First-principles data

formula & symmetry & system & theory & remark & result & measured \\
\hline
BaAlGeH & P3m1 & -0.75% axial strain in the [0001] direction & DFT-LDA & - & strain energy 0.202 meV per atom; longitudinal stress in uniaxial tension (+) or compression (−) -0.424 GPa & - \\
ZrO2 & P42/nmc & -1% biaxial strain in the (110) plane & DFT (PBEsol) & - & volume 10.9 Å³ per atom & unstrained ZrO2 (P42/nmc): volume 11.16 Å³/atom (diffraction) \\
LiCd5O3F5 & R3m & - & SevenNet-0 (machine-learned potential) & - & volume 15.7 Å³ per atom & - \\
AlBP2 & P3m1 & - & r2SCAN meta-GGA & - & calculated E_gap 0.75 eV & - \\
In2SeS & P-6m2 & -0.75% isotropic strain within the (0001) plane & PET-OMat-S+D3(BJ) (machine-learned potential) & - & strain energy 0.902 meV per atom; direction-averaged in-plane stress σip (positive for tension) -0.706 GPa & - \\
Pb2HfSnO6 & P4/mmm & under 2.5 GPa & HSE06@PBE & - & calculated lowest direct bandgap 3.612 eV & - \\
SnSi4Ge5 & R3m & - & DFT (PBEsol) & - & D(E) averaged from about 0.2 eV below to about 0.2 eV above EF 0.069 states/eV per atom & - \\
Sc3YIn2Ga3N9 & P31m & - & DFT (PBE) & doubtful: it includes the strain energy of another functional's geometry & E_form -0.71 eV atom⁻¹ & - \\
Co & Fm-3m & - & DFT (PBE) & - & net magnetization 1.61 μB per atom & saturation moment per atom 1.7 μB (fcc, approximate value) \\
La2Au2MgSn & P3m1 & using the Y2Au2MgSn cell parameters & DFT (PBEsol) & - & D(E) averaged from about 0.2 eV below to about 0.2 eV above EF 0.939 states/eV per atom & - \\
LiScN2F2 & P21/c & - & PET-MAD-S 1.6 (machine-learned potential) & - & lowest optical phonon frequency at Γ (imaginary shown as negative) 75.37 cm⁻¹ & - \\
SnGe3Se4 & Pm & +1.5% biaxial strain in the (001) plane, other dimensions held & DFT-LDA & - & harmonic average of the effective mass of holes over crystal directions 0.471 m_e & - \\
AuInSn3 & Cc & +1% isotropic strain within the (100) plane & r2SCAN meta-GGA & - & D(E) averaged from about 0.2 eV below to about 0.2 eV above EF 0.420 states/eV per atom & - \\
FeMnPdNi & Pmmm & -2% uniaxial strain along [010] & PET-OMat-S (machine-learned potential) & - & volume 12.8 Å³ per atom & - \\
Na2Sb4O11 & R-3c & -1% isotropic strain within the (10-10) plane & DFT (PBEsol) & - & calculated E_gap 1.03 eV & - \\
alpha-yttrium & - & - & PET-OMat-S (machine-learned potential) & - & volume 32.9 Å³ per atom & volume 33.18 Å³/atom (diffraction) \\
wurtzite indium mononitride & P63mc & - & DFT (PBEsol) & - & incompressibility 136 GPa & bulk modulus 144 GPa (wurtzite, X-ray diffraction) \\
Cd2SnGeAs4 & Fmm2 & - & DFT-LDA & - & volume 25.8 Å³ per atom & - \\
CoAgGe2 & Pmn21 & - & DFT (PBEsol) & - & D(E) averaged from about 0.2 eV below to about 0.2 eV above EF 0.408 states/eV per atom & - \\
FeZn3C4 & Immm & - & DFT (PBE) & doubtful: it includes the strain energy of another functional's geometry & E_form 0.75 eV atom⁻¹ & - \\
TiGe & F-43m & - & PET-OMAD-S (machine-learned potential) & without LO-TO splitting & maximum zone-center phonon frequency (no LO-TO splitting) 258 cm⁻¹ & - \\
Cd3S2Se & P3m1 & - & DFT (PBEsol) & - & length of lattice vector a 4.175 Å; cell length c 20.43 Å; calculated density 5.172 g/cc; mean NN distance 2.537 Å; smallest first-neighbour distance of sulfur 2.518 Å; distance from S to its farthest first-shell neighbor 2.535 Å & - \\
Al3As2Sb & P3m1 & +0.5% isotropic strain within the (0001) plane & DFT (PBEsol) & - & lowest optical phonon frequency at Γ (imaginary shown as negative) 35.78 cm⁻¹ & - \\
Sr2TiSnO6 & P4/mmm & at 3 GPa & DFT (PBE) & - & calculated E_gap 3.04 eV & - \\
InGaPSb & R3m & +2.25% axial strain in the [0001] direction & DFT (PBEsol) & - & volume 27.3 Å³ per atom & - \\
In3Al5N8 & P3m1 & - & DFT (PBEsol) & - & harmonic average of the effective mass of holes over crystal directions 0.594 m_e & - \\
Ge2CO6 & C222 & - & DFT (PBE) & - & calculated E_gap 3.10 eV & - \\
VHfSi2 & Pmmm & - & PET-MAD-S 1.6 (machine-learned potential) & without LO-TO splitting & maximum zone-center phonon frequency (no LO-TO splitting) 396 cm⁻¹ & - \\
K2CaTiO4 & Pmm2 & - & DFT (PBEsol) & - & calculated E_gap 0.26 eV & - \\
Sr2TiRuO6 & P4/mmm & +1.2% isotropic strain within the (100) plane & r2SCAN meta-GGA & - & cell length c 7.962 Å; calculated density 5.665 g/cc; mean NN distance 2.123 Å; smallest first-neighbour distance of ruthenium 1.949 Å; distance from Ru to its farthest first-shell neighbor 2.017 Å; (100) out-of-plane strain -0.631 % & - \\
PdTe2 (palladium ditelluride) & - & 2D sheet, both in-plane lattice constants changed by +1% & GLLB-SC & - & average electron effective mass 0.49 m_e & - \\
HfTaFe4 & P63mc & - & DFT (PBEsol) & - & net magnetization 0.94 μB per atom & - \\